With HSE06, we obtain for Sc3Zn2Al intermetallic (P-3m1, trigonal) a wavenumber of the lowest-lying optical phonon at the Brillouin zone centre (negative if imaginary) of 96.87 cm-1.
Calculations on wurtzite-derived Mg2PN3 (under uniaxial strain of +1% in the [001] direction, other dimensions fixed) with PBEsol yield a computed min. direct gap of 4.329 eV.
Calculations on ordered Sc0.25In0.25Al0.5N (Cm, monoclinic) with PBEsol (remark: doubtful) yield a hole effective mass (harmonic mean over directions) of 0.688 mₑ.
Calculations on the calcium tin nitride CaSnN2 (I-42d, tetragonal) with PBEsol (remark: doubtful) yield an ε∞ (isotropic average) of 6.385 and an isotropically averaged refractive index n(λ → ∞) of 2.527.
With r2SCAN, we obtain for the cesium potassium gold antimonide CsKAuSb (P21/m, monoclinic) (under 2 GPa) (remark: doubtful) a total (electronic + ionic) dielectric constant of 10.3.
With HISS, we obtain for La2Fe2Al2C (C2/m) an average volume per atom of 19.0 Å^3/atom.
Calculations on CaTlSbI4Br2 (C2, monoclinic) with PET-MAD-S 1.6 (machine-learned potential) yield a formation energy from the elements of -1.21 eV atom⁻¹.
Calculations on the rubidium silver aluminum fluoride RbAgAlF6 (C2, monoclinic) with optB88-vdW (remark: doubtful: it includes the strain energy of another functional's geometry) yield a formation energy from the elements of -2.75 eV atom⁻¹.
Calculations on CuAu-ordered copper indium ditelluride with r2SCAN yield a wavenumber of the lowest-lying optical phonon at the Brillouin zone centre (negative if imaginary) of 47.85 cm-1, an average κL at room temperature of 8.247 W/m·K, a 300 K lattice thermal conductivity (LTC) transverse to the c axis of 8.764 W/m·K, a lattice thermal conductivity parallel to c (300 K) of 7.214 W/m·K and a κl,avg (300 K, no isotope scattering) of 8.365 W/m·K. In the lab, CuInTe2 (chalcopyrite, I-42d) shows a thermal conductivity of 4.9 W/(m K) (300 K).
With MACE-MPA-0 (machine-learned potential), we obtain for the chromium molybdenum vanadium nitride Cr2MoVN4 (P3m1, trigonal) (biaxially strained by +0.8% in the (0001) plane) (remark: without LO-TO splitting) an ω_max(Γ) of 539 cm-1.
Calculations on MgZrTa intermetallic (Cmme, orthorhombic) with HSE06 yield a computed band-gap energy of 0.00 eV.
With MS2, we obtain for the tin carbide Sn7C (Pmm2, orthorhombic) (ε_[001] = +1.5%, uniaxial) a density of states N(E) averaged over approximately EF ± 0.2 eV of 0.191 states/eV per atom.
With SOGGA11, we obtain for NbAl5 (Amm2) a density of states N(E) averaged over approximately EF ± 0.2 eV of 0.398 states/eV per atom, a ħω_p (directional average) of 5.018 eV and an orientation-averaged ρλ product of 14.13 10⁻¹⁶ Ω m².
With PBEsol, we obtain for MgGaPO (Pca21, orthorhombic) a formation energy from the elements of -1.33 eV atom⁻¹.
Calculations on the vanadium boride V3B4 (Immm, orthorhombic) (ε_[100] = -1%, uniaxial) with SOGGA11 yield a density of states N(E) averaged over approximately EF ± 0.2 eV of 0.471 states/eV per atom, a strain energy of 1.606 meV per atom and a σ_uniaxial (tensile > 0) of -5.398 GPa.
With PET-MAD-S 1.6 (machine-learned potential), we obtain for Cu6SnWSe4S4 (Imm2, orthorhombic) a transverse elastic wave velocity in the polycrystal of 2.007 km s⁻¹ and a θD from elastic constants of 242.6 K.
Calculations on the vanadium iron antimonide VFeSb (P63/mmc, hexagonal) with r2SCAN (remark: doubtful) yield a spin polarization around the Fermi energy of 11.06 % and a maximum site-projected spin moment of 2.146 μB.
With PET-OMAD-S (machine-learned potential), we obtain for Zr5TaC2N4 (P-6m2, hexagonal) a formation energy from the elements of -1.44 eV atom⁻¹.
With PBEsol, we obtain for NbZrCu2 intermetallic (P4mm, tetragonal) a density of states N(E) averaged over approximately EF ± 0.2 eV of 0.469 states/eV per atom, a Fermi velocity averaged over the Fermi surface of 4.411 10⁵ m/s, a G_VRH of 43.24 GPa, an E_VRH of 118.6 GPa, an elastic stiffness c11 of 178.9 GPa and an elastic stiffness c12 of 131.2 GPa.
With PET-OMAD-S (machine-learned potential), we obtain for CuPt-ordered GaAlAs2 (R3m) (at 0.5 GPa) an average volume per atom of 22.7 Å^3/atom.
With HSE06, we obtain for the scandium indium gallium nitride Sc5InGaN7 (R3m, rhombohedral) a computed band-gap energy of 1.76 eV.
Calculations on the scandium hafnium tin nitride Sc3HfSn2N2 (P3m1, trigonal) with MACE-MPA-0 (machine-learned potential) yield a bulk elastic modulus of 117 GPa.
Calculations on Sr4PtAu intermetallic (P-1, triclinic) with PBEsol yield a lattice parameter along the a axis of 4.392 Å, a cell length b of 7.650 Å, a lattice parameter c of 8.229 Å, a density of 5.268 g/cm³, an average nearest-neighbor distance of 2.976 Å and a mean bond length at the Au site for 6-fold coordination of 3.071 Å.
With PBEsol, we obtain for PdCu3 intermetallic (R-3m, rhombohedral) an average volume per atom of 12.2 Å^3/atom. In the lab, PdCu3 (P4/mmm) shows a volume of 12.50 Å³/atom (diffraction).
Calculations on Ag2CdPbTe4 (I-42m) with optB88-vdW (remark: doubtful: it includes the strain energy of another functional's geometry) yield a formation energy from the elements of -0.11 eV atom⁻¹.
Calculations on Bi2AsP5S12 (Pm, monoclinic) with r2SCAN+D3(BJ) yield a density of 3.888 g/cm³, an average nearest-neighbor distance of 2.273 Å, a lattice parameter along the a axis of 11.50 Å, a cell length b of 3.551 Å, a lattice parameter c of 11.56 Å and an angle β between the conventional lattice vectors a and c of 110.9 degrees.
Calculations on NbAu2 (P6/mmm) with r2SCAN yield a density of states N(E) averaged over approximately EF ± 0.2 eV of 0.303 states/eV per atom and a Fermi velocity averaged over the Fermi surface of 6.264 10⁵ m/s.
Calculations on SrAgZnGa intermetallic (R3m, rhombohedral) with MACE-MPA-0 (machine-learned potential) yield an elastic stiffness c44 of 15.73 GPa, a VRH Poisson's ratio of 0.286, a vL (polycrystal) of 3.415 km s⁻¹, a transverse elastic wave velocity in the polycrystal of 1.871 km s⁻¹ and a θD from elastic constants of 213.5 K.
Calculations on the barium oxide BaO3 (Aea2, orthorhombic) (under 7.5 GPa) with HSE06 yield a wavenumber of the lowest-lying optical phonon at the Brillouin zone centre (negative if imaginary) of -29.68 cm-1.
With PBEsol+DMFT, we obtain for MoZnAl2 intermetallic (I4/mmm, tetragonal) a largest local d moment surviving at long times in the paramagnet of 0.000 μB, a largest unscreened (instantaneous) d-shell local moment of 1.684 μB and a QP mass enhancement of 1.085.
With PBEsol, we obtain for the cadmium magnesium zinc oxide Cd2Mg3ZnO6 (P1, triclinic) a bulk elastic modulus of 117 GPa.
Calculations on Ta3W4Ti intermetallic (Pmm2, orthorhombic) with PBEsol (remark: without LO-TO splitting) yield an ω_max(Γ) of 298 cm-1.